monoclinic SnGe₂SiO₈ (space group Pm) by DFT (LDA) → calculated band gap E_g 1.79 eV
HfZrO4 (space group P21), (100) surface, 5.1 Å film by DFT-PBEsol → calculated band gap E_g 3.43 eV
wurtzite ZnS (space group P63mc), (11-20) surface, 5.8 Å film by HSE06@PBE → calculated band gap E_g 3.84 eV; vs measured: bulk ZnS (2H, P63mc): band gap 3.91 eV (2 K, gap at Gamma)
(112̄0) trigonal Rb₂PdC₂ surface (space group P3̄m1), 10.7 Å thick layer by HSE06@PBE → calculated band gap E_g 2.01 eV; vs measured: Rb2PdC2 (P-3m1): optical gap 2.77 eV (at the absorption edge's inflection point, at an unstated temperature, by diffuse reflectance, on a powder)
(100) orthorhombic PdNiGeSi surface (space group Pmn2₁), 3.5 Å thick layer by rSCAN → calculated band gap E_g 0.00 eV
(001) monoclinic GeSi₂ surface (space group C2/m), 4.5 Å thick hydrogen-passivated film by HSE06@PBE → calculated band gap E_g 2.50 eV
CoNiGeSi (space group Pmn21), (010) surface, 5.3 Å film by AM05 → calculated band gap E_g 0.00 eV
HfZrSnSe₂S₄, nanosheet by HSEsol → calculated band gap E_g 1.35 eV
cuprite (Cu₂O) by DFT-PBE → calculated band gap E_g 0.45 eV; vs measured: band gap 2.0 eV (cuprite)
(111) cubic Au₃Cu surface (space group Pm3̄m), 4.6 Å thick layer by DFT-r2SCAN → calculated band gap E_g 0.00 eV; vs measured: bulk Au3Cu (ordered L1_2, Pm-3m): band gap 0 eV (metallic, no gap)
(010) orthorhombic WZrSi₂ surface (space group Pmc2₁), 10.0 Å thick layer by DFT-r2SCAN → calculated band gap E_g 0.00 eV
(010) monoclinic Al₄P₃As surface (space group Cm), 5.9 Å thick layer by PBE+D3(BJ) → calculated band gap E_g 0.30 eV
(112̄0) trigonal CdZnSSe surface (space group P3m1), 4.0 Å thick layer by PBE0@PBE → calculated band gap E_g 4.25 eV; vs measured: Cd0.5Zn0.5S0.5Se0.5 (wurtzite, P63mc): band gap 2.45 eV (film, 300 K, optical transmission)
TiVS2, (010) film, about 12 Å thick (on the ordered crystal's own axes) by rVV10 → calculated band gap E_g 0.00 eV
rhombohedral Sb₂SeTe₂ (space group R3m), nanosheet, 1 layer thick by PBE+D3(BJ)+SOC → calculated band gap E_g 0.53 eV; vs measured: bulk Sb2SeTe2 (alloy, R-3m): band gap 0.38 eV (4.2 K, infrared transmission)
(112̄0) trigonal ScAlN₂ surface (space group P3m1), 5.0 Å thick layer by DFT-r2SCAN → calculated band gap E_g 2.08 eV
(010) monoclinic Ga₂S₃ surface (space group Cc), 6.3 Å thick layer by PBE0@PBE → calculated band gap E_g 3.78 eV; vs measured: bulk Ga2S3 (Cc): band gap 3.2 eV
(010) monoclinic ZrTiS₄ surface (space group P2₁/m), 3.7 Å thick layer by DFT-PBEsol → calculated band gap E_g 1.36 eV
BaSrZr2O6 (space group P4/mmm) by HSE06@PBE → calculated band gap E_g 5.12 eV
Ga2PAs (space group P3m1), (11-20) surface, 5.9 Å film by HSE06@PBE → calculated band gap E_g 1.55 eV; vs measured: bulk Ga2PAs (alloy, F-43m): band gap 2.0 eV (300 K)
(100) orthorhombic Mn₂FeGe surface (space group Ama2), 4.2 Å thick layer by DFT-PBE → calculated band gap E_g 0.00 eV
ilmenite-type CaSnO₃ by DFT-HSE06 → calculated band gap E_g 4.75 eV; vs measured: band gap 4.4 eV (powder, optical absorption)
(110) AlSb surface, 10.9 Å thick layer by HSE06@PBE → calculated band gap E_g 1.15 eV; vs measured: bulk AlSb (F-43m): band gap 1.6 eV (300 K)
ZnO by HSE06@PBE → calculated band gap E_g 2.45 eV; vs measured: band gap 3.3 eV (hexagonal)